Task: estimate the revPBE result for trigonal ordered GaAs₀.₅Sb₀.₅ [P3m1, No. 156] (lattice fixed to that of Al₂AsSb).
Answer: calculated band-gap energy 0.00 eV
In the lab, unstrained GaAs0.5Sb0.5 (alloy, F-43m) shows a band gap of 0.81 eV.

Q: What does PBE+D3(BJ) give for orthorhombic AlB₃N₄ [Pmm2, No. 25] (P = 3 GPa)?
A: The unit cell dimension a is 2.631 Å, the unit-cell parameter b is 5.985 Å, the cell length c is 4.696 Å, the mass density is 2.592 g/cm³, the mean NN distance is 1.496 Å and the shortest N nearest-neighbour distance is 1.363 Å.

Task: estimate the DFT (PBEsol) result for orthorhombic Ba₂FeVO₆ [Pmm2, No. 25].
Answer: mean atomic volume 12.4 Å^3/atom

Task: estimate the DFT (PBE) result for trigonal ordered Ga₀.₅Al₀.₅As [P3m1, No. 156].
Answer: harmonic mean of the directional hole effective masses 0.142 m0

Task: estimate the DFT (PBEsol) result for monoclinic aluminum niobate (+1% uniaxial strain parallel to [001]).
Answer: mean atomic volume 11.8 Å^3/atom

Q: What does r2SCAN meta-GGA give for Al4PSb3 [Pmm2]?
A: The electron effective mass is 0.26 m0.

Q: What does DFT (PBEsol) give for skutterudite iridium triarsenide?
A: The ν (Hill average) is 0.241, the longitudinal sound speed in the polycrystalline material is 5.398 km s⁻¹, the isotropic aggregate VS is 3.153 km s⁻¹ and the Debye temperature derived from elastic moduli is 389.6 K.

Task: estimate the DFT (PBE) result for monoclinic ordered NbAs₀.₂₅P₀.₇₅ [Cm, No. 8] (-0.8% (100) biaxial strain) (remark: doubtful).
Answer: N(E) within ~0.2 eV of EF 0.161 states/eV per atom

Q: What does r2SCAN meta-GGA give for C1b NiMnSb?
A: The magnetic moment is 1.35 μB per atom.
In the lab, it shows a saturation moment per atom of 1.33 μB (C1_b half-Heusler).

Q: What does DFT (PBE) give for LiCo3C [Pm-3m] (spins ferromagnetic)?
A: The mean atomic volume is 10.4 Å^3/atom.

Q: What does DFT (PBE) give for In2PtBi2 [C2/c]?
A: The N(E) within ~0.2 eV of EF is 0.453 states/eV per atom.

Task: estimate the MACE-MPA-0+D3(BJ) (machine-learned potential) result for α-bismuth selenide.
Answer: mean atomic volume 28.3 Å^3/atom
Measurements on it find a volume of 28.38 Å³/atom (diffraction).

Task: estimate the DFT-LDA result for cubic Na₆CdBr₈ [Fm-3m, No. 225] (lattice fixed to that of Na₆CdCl₈) (remark: doubtful).
Answer: harmonic mean of the directional hole effective masses 1.288 m0

Q: What does PET-OMAD-S (machine-learned potential) give for trigonal CaAl₂Ge₂ [P-3m1, No. 164]?
A: The mean atomic volume is 21.2 Å^3/atom.
Experimentally, CaAl2Ge2 (P-3m1) has a volume of 21.68 Å³/atom (293 K, diffraction).

Q: What does revTPSS give for beta-FeB [Pnma] (-2.25% biaxial strain in the (001) plane)?
A: The magnetic moment is 0.61 μB per atom.
Experiment gives unstrained FeB (beta-FeB type, Pnma) a saturation moment per atom of 0.55 μB (4 K, magnetometry).

Task: estimate the PBE0@PBE result for orthorhombic lithium indium diselenide [Pna2₁, No. 33].
Answer: calculated direct gap Eg,dir 3.118 eV
Measurements on LiInSe2 (Pna21) find a band gap of 2.85 eV.